{"compound": "Ca2PbSnSi2O10", "space_group": "#4", "method": "HSE06", "calculated minimum direct band gap [eV]": 3.19}
{"compound": "MnAl2B(001) slab", "space_group": "#47", "system": "slab: large", "method": "r2SCAN", "energy of hydrogen adsorption with the regularized-restored SCAN (r²SCAN) functional [eV]": -0.01, "energy of nitrogen adsorption with the regularized-restored SCAN (r²SCAN) functional [eV]": -1.74, "E_ads(H) − E_ads(N) (r2SCAN) [eV]": 1.73}
{"compound": "BaTa2O6(100) slab", "space_group": "#123", "method": "r2SCAN", "remark": "may be polar", "γ_surf [J m-2]": 1.27}
{"compound": "W3IrB3(131) slab", "space_group": "#63", "method": "r2SCAN", "γ_surf [J m-2]": 2.67}
{"compound": "Li10BaLa4Al4SiO20", "space_group": "#8", "method": "an estimate of Ce³⁺'s light (PBEsol ΔSCF and a learned potential's force constants)", "estimated Stokes shift of the Ce³⁺ emission [eV]": 0.25, "estimated FWHM of each of the two Ce³⁺ emission bands at 300 K [meV]": 207}
{"compound": "CsMgAs", "space_group": "P4/nmm", "method": "r²SCAN+rVV10", "density [g/cm³]": 4.25, "cohesive energy per atom [eV atom⁻¹]": 2.74}
{"compound": "NiO", "space_group": "#225", "method": "r²SCAN+U", "η_OER [V]": 0.75, "ΔG(OH* → O*) [eV]": 1.98, "OH adsorption free energy [eV]": 1.96, "absolute deviation of ΔG_O − ΔG_OH from 1.6 eV [eV]": 0.38}
{"compound": "YAuS2(01-12) slab", "space_group": "#166", "method": "r2SCAN", "γ_surf [J m-2]": 0.43}
{"compound": "Hf6Hg4C5", "space_group": "#12", "method": "r2SCAN", "density [g/cm³]": 12.97, "cohesive energy per atom [eV atom⁻¹]": 5.98, "density of states at the Fermi level [per eV per atom]": 0.157}
{"compound": "TaIr2", "space_group": "#62", "method": "r2SCAN", "G [GPa]": 156, "elastic modulus [GPa]": 403}
{"compound": "BiW2S4Cl2F", "space_group": "#1", "method": "r2SCAN", "K_0 [GPa]": 23}
{"compound": "HgCdO2", "space_group": "C2/m", "system": "(11-1) surface", "method": "r²SCAN+rVV10", "semilocal ionization energy [eV]": 5.40, "semi-local DFT electron affinity (EA) [eV]": 4.29}